DFT results

1. MoTaZr2Ba24O32 (P4/mmm, No. 123): DFT (r2SCAN) formation enthalpy -2.87 eV per atom
2. Pd2NiSi3 (Pnma, No. 62): DFT (r2SCAN) net magnetic moment μ 0.00 μ_B/atom
3. W2Ag2O7 (P-1, No. 2): DFT (r2SCAN) cell volume per atom 13.7 Å³/atom; vs expt.: volume 13.88 Å³/atom (diffraction)
4. ReMoKO7 (Cmc21, No. 36): r²SCAN+U+rVV10 shear modulus G 17 GPa, Young's modulus E 42 GPa
5. Sc6GeTe5 (C2/m, No. 12): DFT (r2SCAN) mass per unit volume 5.45 g/cm3, energy relative to competing phases 14 meV per atom, E_coh 4.57 eV per atom, DOS(E_F) 0.64 per eV per atom
6. (101) CoTiSi surface (Pnma, No. 62): DFT (r2SCAN) E_surf 2.28 J m⁻²
7. (131) Ga4As2O9 surface (Cccm, No. 66): DFT (r2SCAN) E_surf 0.90 J m⁻²
8. PtBaSb (P-6m2, No. 187): r²SCAN+rVV10 net magnetic moment μ 0.00 μ_B/atom
9. MgSe (P63/mmc, No. 194): DD-r²SCANH with spin-orbit coupling E_g^dir − E_g (DD-r2SCANH) 0.00 eV
10. ZnCd2Se3 (Imm2, No. 44): the study of doping limits (r²SCAN+rVV10, against HSE06's band edges) E_CBM − E_pin for n-type doping -0.62 eV, Fermi-level limit for hole doping, measured upward from the top of the valence band -0.30 eV, doping limit (lesser of n-type and p-type) -0.62 eV
11. BiAgO3 (R-3, No. 148): hybrid DFT (HSE06) calculated minimum direct energy gap 0.51 eV, calculated band gap including spin-orbit coupling 0.45 eV, mass per unit volume 8.04 g/cm3, energy relative to competing phases 85 meV per atom; vs expt.: optical gap 0.8 eV (diffuse reflectance), density 8.18 g/cm³ (ilmenite-type, 296 K, from unit cell, neutron powder diffraction)
12. (321) Zn3Ni4Ge surface (Im-3m, No. 229), NSP calculation: DFT (r2SCAN) E_surf 1.60 J m⁻²
13. PbBe2Hf2Te2 (Cmmm, No. 65): r²SCAN+rVV10 cell volume per atom 20.4 Å³/atom
14. In2Zr3N2 (P63/mmc, No. 194): DFT (r2SCAN) cell volume per atom 16.6 Å³/atom
15. (11-1) Ni5V surface (P2/m, No. 10): DFT (r2SCAN) electron work function 4.81 eV
16. Ba3SrSn2RuO10 (Cmmm), (010) surface: DFT (r2SCAN) r2SCAN E_ads(H2O, molecular) -1.03 eV